DFT results

r2SCAN gives As₂Sc₅Se in P4/nmm an atomic volume of 20 A^3/atom.
r2SCAN gives Al₂MgO₂₄Si₁₀ in Cm an atomic volume of 21 A^3/atom.
optB86b-vdW gives GaCl3 in P21/c an atomic volume of 27 A^3/atom. Measurements on GaCl3 (C2/m) find a volume of 29.31 Å³/atom (diffraction).
r2SCAN gives Ca4Pd3C12 in P-3m1 an atomic volume of 14 A^3/atom.